First-principles data

hexagonal CrRh2 [P6_3/mmc] by DFT-LDA → mean atomic volume 12.5 Å^3/atom
rhombohedral YGaH6 [R-3m], +1% biaxial strain in the (0001) plane by PET-OMAD-S (machine-learned potential) → mean atomic volume 8.1 Å^3/atom
hexagonal ScMnPb [P6_3/mmc] by r2SCAN meta-GGA → VRH Poisson's ratio 0.266, longitudinal wave velocity of the polycrystalline aggregate 3.751 km/s, transverse elastic wave velocity in the polycrystal 2.119 km/s, Debye temperature from elastic constants 255.4 K
Nb2GaAl3 [R-3m], at 9 GPa by BEEF-vdW → mean atomic volume 15.0 Å^3/atom
W2RuAl3 [P63/mmc] by DFT (PBEsol) (remark: without LO-TO splitting) → highest-frequency Γ mode without LO–TO splitting 581 1/cm
monoclinic In2SSe2 [Cc] by DFT (PBEsol) → softest optical mode frequency at q = 0 (negative if unstable) 34.83 1/cm
rhombohedral MgHg3SeTe3 [R3m], +1.6% biaxial strain in the (0001) plane, other dimensions held by DFT (PBEsol) (remark: without LO-TO splitting) → highest-frequency Γ mode without LO–TO splitting 244 1/cm
triclinic AlPOTeSe2 [P1] by r2SCAN meta-GGA → average ε∞ 5.454, n∞ (orientational average) 2.335
monoclinic Ti4PAsBi2 [P2/m] by r2SCAN meta-GGA → softest optical mode frequency at q = 0 (negative if unstable) 65.23 1/cm
CsKScBiTe4 [P2/m] by HSE06 hybrid DFT → calculated E_gap 1.97 eV
cubic Ba3PCl3 [Pm-3m] by HSE06 hybrid DFT → calculated E_gap 1.65 eV
tetragonal barium orthogermanate [I4/mmm], -1% uniaxial strain along [001] by DFT (PBEsol) → mean atomic volume 14.5 Å^3/atom
SiO2 [I-42d] by DFT-LDA → mean atomic volume 14.7 Å^3/atom [measured: SiO2 (P3121): volume 12.58 Å³/atom (diffraction)]
tetragonal MgZr3 [I4/mmm], -1.5% biaxial strain in the (001) plane by EAM (force field) → mean atomic volume 22.3 Å^3/atom
triclinic Sr2ZnAlIn2 [P1] by DFT (PBEsol) → mean atomic volume 26.0 Å^3/atom
rhombohedral LiLaS2 [R-3m] by r2SCAN meta-GGA → hole effective mass (harmonic mean over directions) 1.182 mₑ